In3GaP4 (Amm2)
functional: DFT-HSE06
theoretical band gap: 1.4 eV
experiment: In0.75Ga0.25P (P63mc): band gap = 1.6 eV (nanostructure, 10 K, photoluminescence assigned to band-to-band emission)